Computed values

BEEF-vdW predicts that Mg2Pd3Si (R-3m) has a D(E) averaged from about 0.4 eV below to about 0.4 eV above EF of 0.282 states/eV per atom. HSE12s predicts that MnCd3O4 (No. 47) has a max. atomic spin moment ms of 4.535 μ_B. LDA gives MgGeAsP (No. 24) a conduction-band effective mass of 0.12 m0. r²SCAN gives Pb3SnSe4 (No. 123) an E_f of -0.61 eV/atom. GFN1-xTB (tight binding) gives w-BAs a volume of 13.1 A^3/atom. In experiments on BAs (F-43m), the volume is 13.63 Å³/atom (diffraction). PBEsol0 gives cubic AlN (No. 216) a theoretical band-gap energy of 5.19 eV. When it is measured, the band gap is 5.34 eV (zincblende). PET-OMat-S (machine-learned potential) predicts that Ta2FeCoNi4 (Cmmm) has a bulk modulus K of 193 GPa. r²SCAN gives K3Al2GaSb3H3 (No. 8) a mean high-frequency relative permittivity of 6.548 and a direction-averaged n(0) of 2.559. HSE12s gives In2Ga2P3As (R3m) (on the lattice of In2Ga2P3Sb) a theoretical band-gap energy of 1.01 eV. r²SCAN gives sphalerite ZnSe ([110] axis strained uniaxially by +1.5%) a mass density of 5.243 g cm⁻³, an avg. NN distance rNN of 2.454 Å, a shortest Zn–X distance (X in the first shell) of 2.454 Å, a longest Zn–X distance (X = first-shell neighbor) of 2.462 Å and a ⟨ε⊥⟩ of -0.446 %. In experiments on unstrained ZnSe (zincblende, F-43m), the density is 5.3 g/cm³ (300 K). PET-OMat-S (machine-learned potential) gives MnCo3Ga4 (No. 123) ([001] axis strained uniaxially by +2%) (remark: doubtful: it relaxed to a cell whose proportions differ from the given one's by over 8%) a volume of 12.4 A^3/atom. vdW-DF3-opt1 predicts that NiIn2 (No. 225) ((001) biaxial strain, ε∥ = +2%, ε⊥ = 0) has a D(E) averaged from about 0.2 eV below to about 0.2 eV above EF of 0.453 states/eV per atom, an average band velocity magnitude at EF of 9.495 10⁵ m/s, a ΔE vs. the undeformed cell of 9.483 meV atom⁻¹ and an average in-plane stress (σxx + σyy)/2 (tensile > 0) of 3.764 GPa. r2SCAN0 gives Pb7SnTe8 (No. 225) a volume of 34.2 A^3/atom. MS1 gives YScIn2N4 (No. 25) a volume of 12.9 A^3/atom. r2SCAN+rVV10 predicts that Sr2Sb2O2S3 (No. 12) has a conduction-band effective mass of 0.38 m0. PBEsol gives NaLuBi2O6 (No. 146) an E_f of -1.79 eV/atom.